1. WB$_2$ (tungsten diboride) (space group R-3m), (11-20) facet, film thickness 11.7 Å: r²SCAN average DOS within approximately ±0.2 eV of the Fermi level 0.201 states/eV per atom
2. In$_5$CuPd$_6$ (space group C2/m), neutral Cu-on-In antisite defect (Cu$_\text{In}$) (site 3 of 3), 24-atom host supercell: HSE06 average DOS within approximately ±0.4 eV of the Fermi level 0.301 states/eV per atom
3. SrZn2AlSi (space group I4mm): LDA (remark: doubtful: it includes the strain energy of another functional's geometry) formation enthalpy -0.32 eV/atom
4. double perovskite AuAgCs$_2$Cl$_6$ (space group I4/mmm): r²SCAN volume 29.7 Å³/atom; vs expt.: volume 29.98 Å³/atom (diffraction)
5. Ti$_2$TaO$_6$(001) (space group P4$_2$/mnm), film thickness 8.9 Å: PBEsol net spin moment 0.11 Bohr magnetons per atom
6. Zn$_2$SiF$_8$(010) (space group C2/m), film thickness 9.7 Å: HSE06 conduction band minimum below the vacuum level 4.03 eV
7. K$_2$B$_2$Se$_7$ (space group P-1), neutral Se self-interstitial (Se$_\text{i}$), 44-atom host supercell: ωB97X theoretical largest spacing between adjacent energy levels near the Fermi level 7.007 eV, theoretical highest occupied to lowest unoccupied eigenvalue gap 7.007 eV
8. CaPS3 (space group C2/m), sheet, 2 layers: MS-B86bl theoretical minimum vertical band gap 3.042 eV
9. TaNb2Mo3 (space group P4/mmm), (101) surface, 9.1 Å film: HSE06 average DOS within approximately ±0.2 eV of the Fermi level 0.649 states/eV per atom
10. MoTa$_8$ (space group I4/mmm), neutral N interstitial defect (N$_\text{i}$), supercell size: 27 atoms, reference: pure elements: r²SCAN (remark: doubtful) defect formation energy -2.83 eV
11. TiTaRu2 (space group Cmmm), V substituting for Ti (site 2 of 2), 1 in 6: SCAN+rVV10 average DOS within approximately ±0.4 eV of the Fermi level 0.819 states/eV per atom
12. GaMg$_4$Ba$_5$(101) (space group P4/mmm), film thickness 8.1 Å: HSE06 theoretical band gap 0.00 eV
13. Sn$_2$Zn$_2$As$_3$Sb (space group C2), Hg replacing Zn (Hg$_\text{Zn}$), substituted fraction x = 1/8: PBEsol substitutional energy 0.59 eV
14. SnAu$_2$BaS$_4$ (space group C222$_1$), vanadium replacing Sn, substituted fraction x = 1/4: vdW-DF2 net μ$_{spin}$ per cell 1.015 μB, largest local magnetic moment (spin contribution) 0.933 μB
15. NbTi$_2$Zr$_3$N$_6$ (space group P3m1): HSE06 average DOS within approximately ±0.4 eV of the Fermi level 0.309 states/eV per atom, isotropic shear modulus μ (Hill approximation) 170.3 GPa, Hill-averaged Young's modulus 427.6 GPa, C$_{11}$ 495.2 GPa, C$_{12}$ 159.6 GPa, C$_{13}$ 206.3 GPa
16. PbY$_7$Ca$_4$O$_{16}$ (space group C2/m), well-separated dopants: HSE06 closest separation of the Pb atom pair 6.788 Å